Formula, Symmetry, observed, Theory, Result
C6H7ClCoN2O3, P21/c, -, r2SCAN+rVV10, mean electron effective mass 19.00 electron masses
monoclinic MgZn3Ga, "P2_1/m, no. 11", -, r²SCAN, field gradient Vzz (Mg) 1.57 ×10²¹ V/m²; field gradient's asymmetry (Mg) 0.11; quadrupole coupling size (Mg) 7.54 MHz; highest NQR line (Mg) 2.26 MHz; field gradient Vzz (Ga) 4.45 ×10²¹ V/m²; field gradient's asymmetry (Ga) 0.96
orthorhombic CsOCN, "Ima2, no. 46", -, r²SCAN, mean electron effective mass 0.55 electron masses
CuAmOTe, P4/nmm, -, HSE06, computed band gap 0.29 eV
tetragonal Li2IrF6, "P4_2/mnm, no. 136", -, r²SCAN, energy above hull 0.0 meV/atom; cohesive energy 4.13 eV/atom; density 5.45 g/cm³; formation energy with spin-orbit coupling -2.425 eV/atom; cohesive energy with spin-orbit coupling 4.07 eV/atom
monoclinic C21H12OS2, "P2/c, no. 13", -, r2SCAN+rVV10, mean Bader basin volume (C) 10.6 Å³; mean Bader basin volume (H) 6.7 Å³; mean Bader basin volume (O) 16.6 Å³; mean Bader basin volume (S) 22.8 Å³
orthorhombic Pb8O3(B2O5)(BO3)2, "Aea2, no. 41", -, r²SCAN, electron mass (along c) 0.71 m_e; electron mass (along a) 0.84 m_e; electron mass (along b) 1.6 m_e
tetragonal CaY2Zn, "P4/mmm, no. 123", -, r²SCAN, unscreened plasma energy of free electrons 1.48 eV; lowest plasmon 11.28 eV; plasmonic quality −ε1/ε2 at 633 nm 0.43; sunlight absorbed by an opaque piece 41 %; daylight through a 10 nm film 34 %; width of hyperbolic range 0.00 eV
orthorhombic Rb2CdPb, "Cmcm, no. 63", -, r2SCAN + SOC, r2SCAN gap with the coupling 0.34 eV
triclinic C28H20Cl6N4, "P-1, no. 2", -, r2SCAN + SOC, valence spin splitting 0.00 meV; valence spin splitting coefficient α 0.00 eV Å; conduction spin splitting 0.00 meV; conduction spin splitting coefficient α 0.00 eV Å
triclinic Fe2B2O5, "P1, no. 1", Fe2B2O5 (P-1): band gap 3.6 eV (absorption edge from diffuse reflectance), HSE06, computed least direct gap 3.27 eV
monoclinic Na2RuOsO6, "P2_1/c, no. 14", -, r²SCAN, nearest neighbours (Os–O) 1.92 Å; nearest neighbours (Ru–O) 1.95 Å; nearest neighbours (Na–O) 2.28 Å
cubic LiTl3F6, "Fm-3m, no. 225", -, r2SCAN shifted to the HSE06 gap, onset of direct absorption at 10 per μm 4.36 eV; direct absorption at 589 nm 0.00 per μm; efficiency of an ideal solar cell 0.5 μm thick by direct absorption 0.0 %
rhombohedral Hf3Rh4Ag, "R-3m, no. 166", -, r²SCAN, computed band gap 0.00 eV
tetragonal Pt5AuSi, "P4/mmm, no. 123", -, r²SCAN, states at the Fermi level per eV per atom of its element (Pt 5d) 0.67; states at the Fermi level per eV per atom of its element (Au 5d) 0.34; states at the Fermi level per eV per atom of its element (Si 3p) 0.25
La2IrZn, P21/m, -, r²SCAN, states at Fermi level with spin-orbit coupling 0.84 per eV per atom; cohesive energy with spin-orbit coupling 4.49 eV/atom
La2MgRuO6, R-3, -, r²SCAN, bulk over shear modulus 2.25; longitudinal sound speed 6.26 km/s; transverse sound speed 3.30 km/s; mean sound speed 3.69 km/s; Debye temperature 477 K; minimum lattice thermal conductivity 1.3 W/(m K)
monoclinic Cs6HI3Cl2, "C2/m, no. 12", -, r2SCAN+rVV10 shifted to the HSE06 gap, refractive index at 589 nm (along b) 1.69; refractive index at 589 nm (along a) 1.69; refractive index at 589 nm (perpendicular to the ab plane) 1.71
Heusler LiNi2Sn, -, -, r²SCAN, states at the Fermi level per eV per atom of its element (Ni 3d) 0.77; states at the Fermi level per eV per atom of its element (Sn 5s) 0.050; states at the Fermi level per eV per atom of its element (Sn 5p) 0.45
triclinic C22H26N4O4, "P-1, no. 2", -, r2SCAN+rVV10, volume 8.7 Å³ per atom
monoclinic Rb2CaCeSe4, "P2/m, no. 10", -, r2SCAN + SOC, valence spin splitting 0.00 meV; valence spin splitting coefficient α 0.00 eV Å; conduction spin splitting 0.00 meV; conduction spin splitting coefficient α 0.00 eV Å
monoclinic Ba2Zn3Si4, "C2/m, no. 12", -, r²SCAN, interband ε2 (3 eV) 19; interband ε2 (5 eV) 7.1
PuH2CP2O6, C2/m, -, r²SCAN, effective density of valence states at 300 K 3.4e+20 per cm³; distance to the next valence band of its spin 0.05 eV; distance to the valence top of the other spin 0.50 eV
Ag2GeTe2Se, Cmc21, -, GW (G₀W₀@HSE06), quasiparticle weight at valence top 0.75; quasiparticle weight at conduction bottom 0.76